DFT results

According to vdW-DF-C09, 4H-GaSe has a volume of 25 Å³ per atom. In experiments on it, the volume is 24.41 Å³/atom (diffraction).
According to DFT (PBE), Chevrel-phase Mo6LaSe8 (remark: doubtful) has a density of states within about 0.4 eV of the Fermi level of 0.282 states/eV per atom.
At the rev-vdW-DF2 level, Hf3Si3N8 (R3, No. 146) shows a mean electron effective mass of 0.90 electron masses.
At the PET-OMat-S (machine-learned potential) level, GaAlAsSb (R3m, No. 160) (under biaxial strain of -2% in the (0001) plane) shows a volume of 26 Å³ per atom.
According to PET-OMAD-S (machine-learned potential), Sb (I4_1/amd, No. 141) has a volume of 28 Å³ per atom. In the lab, Sb (R-3m) shows a volume of 29.99 Å³/atom (78 K, diffraction).
According to PET-OMAD-S (machine-learned potential), PbBi (P-6m2, No. 187) has an energy relative to the Cmmm structure of 13.91 meV/atom.
According to PET-OMat-S (machine-learned potential), CuInPI (I212121) (+3% biaxial strain in the (100) plane) has a volume of 28 Å³ per atom.
According to DFT (PBE), fcc Au has a density of states within about 0.2 eV of the Fermi level of 0.293 states/eV per atom, a mean Fermi velocity of 13.28 10⁵ m/s, a shear modulus (Hill average) of 19.65 GPa, a Young's modulus (Hill average) of 56.31 GPa, an elastic constant C11 of 154.7 GPa and an elastic constant C12 of 132.0 GPa. When it is measured, the shear modulus is 27 GPa (polycrystal, pure, annealed), the Young's modulus is 79 GPa (fcc, 293 K, annealed), the C11 is 192.5 GPa (single crystal) and the C12 is 164 GPa (single crystal, 298 K, adiabatic).